Simulation summary

r2SCAN+rVV10 run on orthorhombic Sc₃AlSi₂ in Cmcm, no. 63 finished: volumetric mass density = 3.19 g cm⁻³, formation energy ΔEcp relative to the most competing phases = 33 meV atom⁻¹, cohesive energy (E_coh) = 5.08 eV atom⁻¹, density of states at the Fermi energy = 0.54 per eV per atom
r2SCAN run on orthorhombic Nb₃PN in Cmcm, no. 63 finished: atomic volume = 14 Å³ per atom
r2SCAN+rVV10 run on (011)-oriented orthorhombic La₅Sb₄I surface in Immm, no. 71 finished: specific surface energy = 0.7 J m-2
RPBE run on (10-10)-oriented hexagonal Cu₃Sn surface in P6₃/mmc, no. 194 finished: DFT-RPBE adsorption energy E_ads of H = -0.11 eV, DFT-RPBE adsorption energy E_ads of O = 1.14 eV, RPBE adsorption energy of H relative to that of O = -1.25 eV
r2SCAN+rVV10 run on MoSb2O6 in C2/m, (001) surface (remark: the crystal distorts in a learned potential) finished: electron affinity χ from a semilocal functional = 4.84 eV, ionization potential (semilocal DFT) = 6.63 eV
r2SCAN run on orthorhombic Y₃Ga₃Al in Cmcm, no. 63 finished: volumetric mass density = 5.33 g cm⁻³, cohesive energy (E_coh) = 4.20 eV atom⁻¹, density of states at the Fermi energy = 0.467 per eV per atom
optB86b-vdW run on monoclinic Na₂Pb₃S₄ in C2/m, no. 12 finished: formation energy from the elements = -0.7 eV atom⁻¹
r2SCAN run on La2Si3 in P-1 finished: atomic volume = 24 Å³ per atom
r2SCAN+rVV10 run on ZrGeTe3 in C2/m finished: atomic volume = 31 Å³ per atom
r2SCAN+U run on monoclinic Ga₄V₂O₉ in C2/m, no. 12 finished: net magnetization = 0.0 μ_B/atom
a hybrid's calculation of manganese's light (HSE06 ΔSCF on r2SCAN+U's structure, scaled to measurement) run on monoclinic Ba₂SrTeO₆ in C2/m, no. 12 finished: Mn²⁺ emission energy = 2.393 eV
r2SCAN+U run on monoclinic Li₄Cr₂Ti₃V₃O₁₆ in Cm, no. 8 finished: atomic volume = 10 Å³ per atom